Calculated properties

* TiSn2Se6 in C2/m, #12: rVV10 minimum optical phonon frequency ω_min at the Γ point (imaginary modes negative) -92.26 cm^-1
* In6NP4As in R3, #146, +1% biaxial strain in the (0001) plane: GFN1-xTB (tight binding) (remark: without LO-TO splitting) highest optical phonon frequency at Γ 375 cm^-1
* PdPbCl6 in R-3m: evGW0@PBEsol theoretical energy band gap 2.67 eV
* zinc-blende CdSe, -3% uniaxial strain along [110]: HSE06 theoretical minimum direct energy gap 1.379 eV, elastic strain energy 3.908 meV per atom, uniaxial stress σ (positive in tension) -1.449 GPa [measured: unstrained CdSe (sphalerite, F-43m): band gap = 1.7 eV (300 K, direct)]
* Ti2TaNbCu8 in C2/m, +2% biaxial strain in the (010) plane: r2SCAN mean atomic volume 13.6 Å³ per atom
* SrAu2GeS2Se2 in C2, #5: DD-RSH-CAM theoretical energy band gap 2.14 eV
* TiNbAu in P4/nmm, #129: SevenNet-0 (machine-learned potential) incompressibility 151 GPa
* β-PbO2 in P4_2/mnm, #136: PBEsol mean atomic volume 14.2 Å³ per atom [measured: volume = 13.88 Å³/atom (diffraction)]
* SrLiSF in P4/nmm, #129: BEEF-vdW effective mass of electrons 0.60 m0
* Ba3PtAu2P3 in R32, #155: PET-OMat-S (machine-learned potential) elastic stiffness constant C44 25.85 GPa, ν (Hill average) 0.305, longitudinal sound speed in the polycrystalline material 3.612 km s⁻¹, S-wave velocity of the polycrystalline material 1.914 km s⁻¹, Debye temperature from elastic constants 215.4 K
* Ba2AgP in R3m: PET-MAD-S 1.6+D3(BJ) (machine-learned potential) elastic stiffness constant C44 16.15 GPa, ν (Hill average) 0.297, longitudinal sound speed in the polycrystalline material 3.147 km s⁻¹, S-wave velocity of the polycrystalline material 1.690 km s⁻¹, Debye temperature from elastic constants 168.2 K
* corundum V2O3, -2% biaxial strain in the (11-20) plane: PET-OMat-S (machine-learned potential) (remark: doubtful: it relaxed to a cell whose proportions differ from the given one's by over 8%) elastic strain energy 7.361 meV per atom, mean in-plane normal stress in the tension-positive convention -5.687 GPa
* Y3PtAl3Si2 in P-62m: SG4 density of states within about 0.2 eV of the Fermi energy 0.388 states/eV per atom, polycrystalline shear modulus in the Voigt-Reuss-Hill approximation 72.82 GPa, isotropic Young's modulus in the Voigt–Reuss–Hill (VRH) scheme 178.3 GPa, elastic stiffness constant C11 176.7 GPa, elastic stiffness constant C12 67.34 GPa, elastic stiffness constant C13 69.25 GPa
* Pd2InHf in P4/mmm, #123, on the lattice of Pd2InAl: r2SCAN density of states within about 0.2 eV of the Fermi energy 0.585 states/eV per atom, average electron speed at the Fermi level 5.279 10⁵ m/s
* CaSc2ZrO6 in R-3, #148: HISS (remark: doubtful) effective mass of electrons 1.31 m0
* NaLi3B2F10 in C2/m, #12, -0.5% biaxial strain in the (001) plane: HISS minimum optical phonon frequency ω_min at the Γ point (imaginary modes negative) -93.62 cm^-1
* InAl4P2Sb3 in Cm, #8: PBEsol (remark: doubtful) effective mass of electrons 0.33 m0
* Sc2InN3 in Immm, #71, +1.6% biaxial strain in the (010) plane: PET-MAD-S 1.6 (machine-learned potential) average lattice thermal conductivity at 300 K 12.14 W/m-K, directionally averaged lattice thermal conductivity at 300 K without isotope scattering 12.15 W/m-K
* Rb2PdTeSe in Imm2, #44: PET-OMat-S (machine-learned potential) enthalpy of formation -0.85 eV per atom
* spinel Ni2GeO4, at 16 GPa: PBEsol+DMFT largest persistent d-electron local moment in the paramagnet 1.856 μ_B, largest instantaneous d-shell magnetic moment 1.894 μ_B
* SrMgCu2Hg2 in P-3m1, #164: PBEsol incompressibility 59 GPa
* 4H-SiC in P63mc: HSE06 theoretical energy band gap 3.22 eV [measured: band gap = 3.1 eV (4H, 298 K)]
* HfPd2Al in P6_3/mmc, #194: PBEsol density of states within about 0.4 eV of the Fermi energy 0.508 states/eV per atom, polycrystalline shear modulus in the Voigt-Reuss-Hill approximation 60.00 GPa, isotropic Young's modulus in the Voigt–Reuss–Hill (VRH) scheme 161.1 GPa, relative energy vs. the Fm-3m polymorph -4.89 meV per atom, ν (Hill average) 0.342, longitudinal sound speed in the polycrystalline material 4.874 km s⁻¹
* L12 CrPd3 in Pm-3m, #221, +4.5% shear strain between [110] and [001]: LDA (remark: not the ground state) density of states within about 0.2 eV of the Fermi energy 1.402 states/eV per atom, average electron speed at the Fermi level 2.426 10⁵ m/s, spin polarisation near the Fermi level 60.16 %, maximum local spin moment 2.560 μ_B